Computed values

- rutile-type PdF2 (P42/mnm): r2SCAN (remark: without LO-TO splitting) top optical phonon 423 cm-1
- Cu2GaAlO4 (P-3m1): SevenNet-0 (machine-learned potential) (remark: without LO-TO splitting) top optical phonon 751 cm-1
- Co4Ag (C2): EAM (force field) (remark: without LO-TO splitting) top optical phonon 288 cm-1
- SiMoN2 (R-3m): MACE-MPA-0 (machine-learned potential) (remark: without LO-TO splitting) top optical phonon 648 cm-1
- zinc-blende InAs (F-43m), -1% biaxial strain in the (001) plane: PET-OMat-S (machine-learned potential) (remark: without LO-TO splitting) top optical phonon 203 cm-1; vs lab value: unstrained InAs (F-43m): highest zone-centre phonon 216.3 cm⁻¹ (Raman line scan)
- In2TeS (Fmmm): MACE-MPA-0 (machine-learned potential) (remark: without LO-TO splitting) top optical phonon 305 cm-1
- InN (F-43m), +1.5% uniaxial strain along [110]: PBE (remark: without LO-TO splitting) top optical phonon 436 cm-1; vs lab value: InN (F-43m): highest zone-centre phonon 457 cm⁻¹ (film, Raman scattering)
- Ti2NbMoS8 (C2/m): GFN1-xTB (tight binding) (remark: without LO-TO splitting) top optical phonon 338 cm-1